DFT results

triclinic SrAu$_{11}$Cu (P-1) | optPBE-vdW (remark: doubtful) | density of states within about 0.4 eV of the Fermi level 0.257 states/eV per atom
Ga2Se2Te (I41md) | PET-MAD-S 1.6 (machine-learned potential) | shear modulus (Hill average) 18.72 GPa | Young's modulus (Hill average) 45.16 GPa | elastic constant C11 59.31 GPa | elastic constant C12 13.49 GPa | elastic constant C13 11.33 GPa | elastic constant C33 42.99 GPa
tetragonal SrAg$_{2}$GeSi (I4mm) | PBEsol | density of states within about 0.2 eV of the Fermi level 0.296 states/eV per atom | shear modulus (Hill average) 42.73 GPa | Young's modulus (Hill average) 108.5 GPa | elastic constant C11 137.6 GPa | elastic constant C12 28.45 GPa | elastic constant C13 60.47 GPa
hexagonal BN (P-6m2) | optPBE-vdW | calculated band gap 4.40 eV [measured: optical gap 6.04 eV (deep-UV cryogenic micro-photoluminescence of the exciton)]
TiCoGeSi (Pmn21) | PBEsol | volume 13.3 Å³/atom
MgLaPdSi2 (I-4m2), (100) surface, 6.3 Å film | r2SCAN | calculated band gap 0.00 eV
CoCrS2Br2 (P21/m), sheet, 1 layer | rev-vdW-DF2 | electron affinity 5.74 eV
tetragonal Ta$_{8}$VCr$_{3}$Fe$_{4}$ (P4/mmm) | PBEsol | volume 14.1 Å³/atom
BaIrPdO6 (P312), (11-20) surface, 10.5 Å film | PBEsol | mean distance to the nearest neighbour 1.942 Å | distance between the film's outermost nuclei 10.62 Å | shortest distance between two atoms 1.722 Å
tetragonal Ba$_{4}$Rh$_{2}$AgAuN$_{2}$ (I4/mmm) | PBEsol | bulk modulus 66 GPa
monoclinic InGaSe$_{3}$ (P2$_{1}$/m) | rVV10 (remark: without LO-TO splitting) | highest zone-center phonon 253 cm-1
monoclinic InGa$_{4}$AlSb$_{6}$ (P2) | r2SCANh | calculated widest gap near the Fermi level 0.961 eV | calculated gap between filled and empty levels 0.961 eV
hexagonal BaIrO$_{3}$(10-10) slab (P6$_{3}$mc), d$_{slab}$ = 14.8 Å | r2SCAN (remark: doubtful: the cells may differ in a second way, such as a distortion that only some of them made, so their differences needn't come from the stated change) | surface energy 0.51 J/m2
monoclinic K$_{2}$NaInP$_{2}$ (C2/c) | PBEsol | calculated widest gap near the Fermi level 1.099 eV | calculated gap between filled and empty levels 1.099 eV
MgZrN2 (I41/amd), (101) surface, 4.0 Å film | TM | electron affinity 2.41 eV
TiSe$_{2}$, S substitutional on Se in a sheet, 1/24 substitution | HSEsol | calculated gap between filled and empty levels 0.119 eV